First-principles data

In2GaAlP3Sb (space group Cm), +1% biaxial strain in the (001) plane / hybrid DFT (HSE06) / calculated smallest direct gap 0.945 eV / energy relative to the unstrained cell 1.596 meV/atom / mean in-plane stress, positive in tension 1.013 GPa
CrSnO4 (space group P2_13) / DFT-PBEsol / electron effective mass 4.68 electron masses
Rb2NaAgTiSe4 (space group C222), at 4 GPa / r2SCAN+D3(BJ)-ATM / calculated smallest direct gap 1.458 eV
NbTa2W3 (space group P4/mmm) / PET-MAD-S 1.6 (machine-learned potential) / volume 16.9 Å³ per atom
ScNiF6 (space group R-3), at 3 GPa / DFT (r2SCAN) (remark: without LO-TO splitting) / highest zone-center phonon 617 cm⁻¹
TiSi3C4 (space group P-4m2) / DFT (r2SCAN) (remark: doubtful) / electron effective mass 0.37 electron masses
CaPtSiGe2 (space group I4mm) / DFT (LDA) / lowest optical phonon at the zone centre (negative if imaginary) 101.8 cm⁻¹
Co2FePd5 (space group I4/mmm) / hybrid DFT (HSE06) / density of states within about 0.2 eV of the Fermi level 0.251 states/eV per atom / spin polarisation near the Fermi level -51.35 % / largest spin moment on one atom 3.857 μB
Si7Ge9 (space group P3m1), +0.8% uniaxial strain along [0001] / HISS / calculated band gap 1.00 eV
In2PAs (space group R3m), +3% biaxial strain in the (0001) plane / GFN1-xTB (tight binding) / energy relative to the unstrained cell 14.75 meV/atom / mean in-plane stress, positive in tension 2.843 GPa
MgSc2Se2Te2 (space group P1) / DFT (r2SCAN) / calculated smallest direct gap 2.233 eV
InAl2N3 (space group Cmc2_1) / DFT-PBEsol / transverse speed of sound in a polycrystal 4.405 km/s / elastic Debye temperature 639.9 K
Ba3PdAs4 (space group Immm) / PET-OMAD-S (machine-learned potential) / volume 29.4 Å³ per atom
Cu3Sn (space group P6_3/mmc), -2% biaxial strain in the (0001) plane / DFT-PBEsol (remark: doubtful) / density of states within about 0.2 eV of the Fermi level 0.295 states/eV per atom / energy relative to the unstrained cell 6.039 meV/atom
V3Mn (space group P4/mmm) / DFT (r2SCAN) (remark: without LO-TO splitting) / highest zone-center phonon 334 cm⁻¹
BaGeN2 (space group P4/nmm) / hybrid DFT (HSE06) (remark: without LO-TO splitting) / highest zone-center phonon 735 cm⁻¹
TiMoSi3C5 (space group P3m1), +2% biaxial strain in the (0001) plane / DFT-PBEsol / lowest optical phonon at the zone centre (negative if imaginary) 80.98 cm⁻¹
PdAu5 (space group Cmmm), on the lattice of NiAu5 / BLYP / density of states within about 0.2 eV of the Fermi level 0.307 states/eV per atom
HfTiAu (space group P4/nmm) / vdW-DF3-opt2 / density of states within about 0.2 eV of the Fermi level 0.437 states/eV per atom
Y6BiO12 (space group R-3), -4.5% biaxial strain in the (11-20) plane / DFT-PBEsol / calculated band gap 0.00 eV
LiTcF6 (space group Fm-3m) / DFT-PBEsol / formation energy -2.28 eV per atom
BaSr3H4N4 (space group Imm2) / PET-MAD-S 1.6 (machine-learned potential) / volume 15.9 Å³ per atom
Sr2Cr2OSe2F2 (space group I4/mmm), at 12 GPa / DFT-PBEsol / volume 14.1 Å³ per atom
InAl2AsSb2 (space group P3m1) / DFT (r2SCAN) (remark: doubtful: the gap is so narrow that the bands may be inverted) / electron effective mass 0.09 electron masses
Li2ScBiTe4 (space group P2/m) / DFT-PBEsol / hole mass (harmonic mean over directions) 0.234 m_e / shear modulus (Hill average) 21.96 GPa / Young's modulus (Hill average) 54.71 GPa / Poisson's ratio (Hill average) 0.246 / longitudinal speed of sound in a polycrystal 3.295 km/s
PbAg2Se2 (space group P-3m1) / vdW-DF2 / elastic constant C33 63.45 GPa / elastic constant C44 12.09 GPa / Poisson's ratio (Hill average) 0.361 / longitudinal speed of sound in a polycrystal 2.912 km/s / transverse speed of sound in a polycrystal 1.356 km/s / elastic Debye temperature 149.6 K
r-BS (space group R-3m) / r2SCAN+D3(BJ) / lattice constant a 3.043 Å / lattice constant c 20.23 Å / density 2.632 g/cm³ / mean distance to the nearest neighbour 1.820 Å; vs observed: a = 3.059, c = 20.371 Å (rhombohedral r-BS, hexagonal setting, powder X-ray diffraction)
CaSn2Se2S (space group Amm2) / PET-OMat-S (machine-learned potential) / formation energy -0.96 eV per atom
NaGaS2 (space group P-3m1) / HSE06+BSE / binding energy of the lowest direct exciton 0.392 eV
Lu3C2 (space group P-3m1) / MACE-MPA-0 (machine-learned potential) / elastic constant C44 22.17 GPa / Poisson's ratio (Hill average) 0.307 / longitudinal speed of sound in a polycrystal 3.823 km/s / transverse speed of sound in a polycrystal 2.018 km/s / elastic Debye temperature 250.7 K
NbTi2SiC4 (space group P3m1) / OFR2 / density of states within about 0.2 eV of the Fermi level 0.313 states/eV per atom
VMoSSe3 (space group P3m1), on the lattice of NbMoSSe3 / r2SCAN+D3(BJ) / magnetic moment 0.17 μB per atom